Calculations on lithium gallate [Pna2₁] with GGA-PBEsol yield a high-frequency dielectric constant ε∞ of 3.36. In experiments on it, the electronic permittivity is 2.931 (along b, ellipsometry). Calculations on corundum-type Mg₄Nb₂O₉ with r²SCAN yield a high-frequency dielectric constant ε∞ of 3.75. With r2SCANh, we obtain for CdO [Fm-3m] a high-frequency dielectric constant ε∞ of 5.30. In the lab, CdO (Fm-3m) shows an electronic permittivity of 5.4. Calculations on trirutile zinc tantalate with r2SCANh yield a high-frequency dielectric constant ε∞ of 4.79. Calculations on β-cadmium diphosphide with revPBE+D3 yield a high-frequency dielectric constant ε∞ of 9.70. As measured, CdP2 (tetragonal) has an electronic permittivity of 7.7 (single crystal, along c, 300 K, infrared reflectivity oscillator fit). With r²SCAN, we obtain for chalcopyrite zinc tin phosphide a high-frequency dielectric constant ε∞ of 10.6. Experimentally, it has an electronic permittivity of 8.08 (chalcopyrite, 300 K). With r2SCANh, we obtain for sanbornite (barium disilicate) a high-frequency dielectric constant ε∞ of 2.56. With revPBE, we obtain for LiFePO4 [Pnma] a high-frequency dielectric constant ε∞ of 3.60. Calculations on sodium chloride with revPBE+D3 yield a high-frequency dielectric constant ε∞ of 2.48. Experiment gives it an electronic permittivity of 2.25 (NaCl structure, square of refractive index). Calculations on scheelite-type lead tungstate (single point on the r2SCAN geometry) with r2SCAN with independent particles and HSE06's gap yield a high-frequency dielectric constant ε∞ of 4.69. Experiment gives it an electronic permittivity of 4.3 (single crystal, in the basal plane, 293 K, infrared reflectivity oscillator fit). With revPBE, we obtain for tetragonal silver gallium sulfide a high-frequency dielectric constant ε∞ of 7.03. Measurements on AgGaS2 (I-42d) find an electronic permittivity of 5.7 (optical reflectivity). Calculations on defect stannite HgIn₂Te₄ (cell and ions relaxed in r2SCAN+rVV10) with r2SCAN with spin-orbit coupling (remark: by independent particles and with the shift to HSE06's gap) yield a high-frequency dielectric constant ε∞ of 9.79. In the lab, HgIn2Te4 (I-42m) shows an electronic permittivity of 8.53 (defect stannite, single crystal, along c, 300 K, infrared reflectivity). Calculations on LiBaF3 [Pm-3m] with PBE+D3 yield a high-frequency dielectric constant ε∞ of 2.62. With HSE, we obtain for orthorhombic thulium orthoferrite a high-frequency dielectric constant ε∞ of 4.93. Calculations on CoGa2O4 [Imma] with HSE yield a high-frequency dielectric constant ε∞ of 3.90. With r2SCAN with independent particles and G0W0's gap, we obtain for beryl (Be₃Al₂Si₆O₁₈) (single point on the r2SCAN geometry) a high-frequency dielectric constant ε∞ of 2.22. Calculations on Bi4O3(BO3)2 [P21/c] with r2SCAN+D3 yield a high-frequency dielectric constant ε∞ of 5.05. With revPBE+D3, we obtain for kyawthuite (bismuth antimonate) [C2/c] a high-frequency dielectric constant ε∞ of 5.62. Calculations on zinc-blende silver iodide with HSE yield a high-frequency dielectric constant ε∞ of 4.27. When it is measured, the electronic permittivity is 4.9 (zincblende). With HSEsol, we obtain for potassium chloride a high-frequency dielectric constant ε∞ of 2.27. As measured, KCl (Fm-3m) has an electronic permittivity of 2.1 (table mostly at 300 K). Calculations on Ba2YTaO6 [Fm-3m] with r2SCANh yield a high-frequency dielectric constant ε∞ of 4.08. Calculations on tarapacaite (potassium chromate) with r²SCAN yield a high-frequency dielectric constant ε∞ of 2.69. With revPBE, we obtain for BaNd₂Ti₃O₁₀ [P2₁/m] a high-frequency dielectric constant ε∞ of 5.30. With B3LYP, we obtain for Ba₃Sr₂Ti₅O₁₅ [C2/m] a high-frequency dielectric constant ε∞ of 5.41. Calculations on BaFeF₄ [Cmc2₁] with BLYP yield a high-frequency dielectric constant ε∞ of 2.68. Calculations on natisite-type Li₂TiGeO₅ with GGA-PBEsol yield a high-frequency dielectric constant ε∞ of 3.77. With B3LYP, we obtain for huebnerite manganese tungstate a high-frequency dielectric constant ε∞ of 4.71. Experiment gives MnWO4 (P2/c) an electronic permittivity of 5.59 (monoclinic wolframite-type, single crystal, along a, 10 K, polarized infrared reflectivity). Calculations on zinc telluride with PBE0 yield a high-frequency dielectric constant ε∞ of 7.27. As measured, it has an electronic permittivity of 7.3 (cubic, 300 K). Calculations on ErFeO₃ orthoferrite (cell and ions relaxed in r2SCAN+rVV10) with HSE (remark: on the structure from r²SCAN+rVV10) yield a high-frequency dielectric constant ε∞ of 4.96. With HSEsol, we obtain for wurtzite ZnO [P63mc] a high-frequency dielectric constant ε∞ of 3.78. Experimentally, it has an electronic permittivity of 3.7 (optical frequencies). With HSE, we obtain for CaTe₂O₅ [P2₁/c] a high-frequency dielectric constant ε∞ of 3.28. Calculations on Ca4GdO(BO3)3 [Cm] with B3LYP yield a high-frequency dielectric constant ε∞ of 2.89.